First-principles data

MoReS2Te2, sheet, +1.2% uniaxial strain along a shortest lattice vector by PBEsol => lateral strain ε_lat (in-plane) -0.215 %
K4CdP2 (R-3m) by r2SCAN => a-axis lattice constant 5.683 Å, c lattice constant 27.09 Å, mass per unit volume 2.174 g/cc, average nearest-neighbour interatomic distance 2.914 Å, minimum first-shell coordination distance d_min of K 3.234 Å, maximum first-shell K–neighbour separation r_max 3.965 Å [expt.: a = 5.681 Å (single crystal, single-crystal X-ray diffraction)]
HfNb3 (P2/m) by PBE => D(E) averaged from about 0.2 eV below to about 0.2 eV above E_F 1.409 states/eV per atom
trigonal Ga2PAs (P3m1, no. 156) by PET-MAD-S 1.6+D3(BJ) (machine-learned potential) => V/N 21.2 A^3/atom
monoclinic Ni-Al compound NiAl2 (C2/m, no. 12), biaxially strained by -0.75% in the (001) plane by PET-OMat-S (machine-learned potential) => V/N 13.3 A^3/atom
orthorhombic tantalum oxide Ta2O5 (Cmmm, no. 65), biaxially strained by +2.25% in the (001) plane by PBE => strain energy 22.42 meV per atom, ⟨σ_∥⟩ (tension positive) 11.00 GPa
Hf3Nb5C2N6 (Amm2) by r2SCAN => D(E) averaged from about 0.4 eV below to about 0.4 eV above E_F 0.314 states/eV per atom
CuTe (F-43m) by PBE => C44 11.86 GPa, Hill-averaged Poisson ratio 0.436, longitudinal sound speed in the polycrystalline material 3.246 km/s, transverse sound velocity v_t of the polycrystalline aggregate 1.093 km/s, Debye temperature (elastic) 125.6 K
orthorhombic Sn5S2Se2Te (Imm2, no. 44), biaxially strained by +0.75% in the (010) plane by PBEsol => V/N 26.6 A^3/atom
trigonal ZnGeNAs (P3m1, no. 156), at a pressure of 5 GPa by PBE+D3 => V/N 16.0 A^3/atom
monoclinic Mn-Ir-Co compound Mn2IrCo (C2/m, no. 12) by PBEsol (remark: not the ground state) => D(E) averaged from about 0.2 eV below to about 0.2 eV above E_F 1.478 states/eV per atom, average Fermi velocity 2.760 10⁵ m/s, spin polarization near the Fermi level -8.79 %, maximum site-projected spin moment 0.447 μ_B
tetragonal tin bismuth niobium oxide Sn2BiNbO6 (P4/mmm, no. 123) by PBE (remark: without LO-TO splitting) => maximum zone-center phonon frequency (no LO-TO splitting) 680 cm^-1
trigonal AlInNSb (P3m1, no. 156), uniaxial [0001] strain of +1% by PBE => average transverse strain -0.275 %
orthorhombic gold scandium fluoride AuScF4 (Cmmm, no. 65) by PBE+D3(BJ) => V/N 16.7 A^3/atom
WHfO4 (Cmmm), -1.2% biaxial strain in the (001) plane by PBE => maximum first-shell W–neighbour separation r_max 2.066 Å, strain perpendicular to the (001) plane 1.431 %
tetragonal magnesium cadmium sulfide MgCdS2 (I-42d, no. 122) by PBEsol => V/N 23.6 A^3/atom
rhombohedral indium scandium aluminum selenide InSc2AlSe6 (R3, no. 146) by MACE-MPA-0 (machine-learned potential) => VRH shear modulus G 22.94 GPa, Hill-averaged Young's modulus 61.10 GPa, C11 94.35 GPa, C12 48.67 GPa, C13 42.47 GPa, C33 89.89 GPa
BaMg2P2 (P-3m1), +0.75% biaxial strain in the (0001) plane by PBEsol => a-axis lattice constant 4.374 Å, c lattice constant 7.468 Å, mass per unit volume 3.326 g/cc, average nearest-neighbour interatomic distance 2.748 Å, minimum first-shell coordination distance d_min of Ba 3.246 Å, maximum first-shell Ba–neighbour separation r_max 3.246 Å [expt.: unstrained BaMg2P2 (P-3m1): a = 4.367 Å (powder, Guinier X-ray diffraction)]
cubic potassium mercury chloride KHgCl3 (Pm-3m, no. 221) by LDA => D(E) averaged from about 0.2 eV below to about 0.2 eV above E_F 0.083 states/eV per atom
monoclinic In6S2Se3Te4 (Cm, no. 8) by LDA (remark: doubtful: it includes the strain energy of another functional's geometry) => heat of formation -0.39 eV/atom
cubic Au4NF (P-43m, no. 215), at a pressure of 10 GPa by PW91 => lowest optical phonon frequency at Γ (imaginary shown as negative) 35.57 cm^-1
Bi2Al2As3I3, sheet, on the lattice of Bi2Al2As3Br3 by r2SCAN (remark: doubtful) => electron affinity (EA) 3.88 eV
4H-ZnS (P63mc) by PBE0@PBE => calculated E_g 4.22 eV [expt.: band gap = 3.85 eV (4H)]
cubic perovskite TiCaO3 by PET-OMat-S (machine-learned potential) => VRH shear modulus G 101.2 GPa, Hill-averaged Young's modulus 254.1 GPa, C11 326.3 GPa, C12 97.23 GPa, C44 93.11 GPa, Hill-averaged Poisson ratio 0.256 [expt.: TiCaO3 (perovskite, Pnma): shear modulus = 104 GPa (isotropic aggregate), Poisson's ratio = 0.25]
tetragonal LiBSiS4 (I-4, no. 82) by PBEsol => lowest optical phonon frequency at Γ (imaginary shown as negative) 123.3 cm^-1
cubic magnesium oxide MgO (Fm-3m, no. 225) by PBE => effective mass of electrons 0.34 m_0
monoclinic Si2CO6 (C2, no. 5), uniaxial [010] strain of -1.2% by LDA => V/N 10.0 A^3/atom
BaB6 (Pm-3m) by PBEsol => VRH shear modulus G 134.1 GPa, Hill-averaged Young's modulus 310.4 GPa, C11 398.1 GPa, C12 27.49 GPa, C44 107.8 GPa, Hill-averaged Poisson ratio 0.157 [expt.: Young's modulus = 385.4 GPa (293 K)]
orthorhombic hafnium titanium selenide HfTiSe4 (Cmmm, no. 65) by PBEsol => heat of formation -1.07 eV/atom
Li5NiSi2O8 (C2) by r2SCAN => maximum site-projected spin moment 1.960 μ_B
rhombohedral GaInPAs (R3m, no. 160), biaxially strained by +0.5% in the (0001) plane by PET-OMat-S (machine-learned potential) (remark: without LO-TO splitting) => maximum zone-center phonon frequency (no LO-TO splitting) 325 cm^-1
hexagonal W-Pb compound WPb2 (P6_422, no. 181) by SevenNet-0 (machine-learned potential) (remark: doubtful: it relaxed to a cell whose proportions differ from the given one's by over 8%) => V/N 24.5 A^3/atom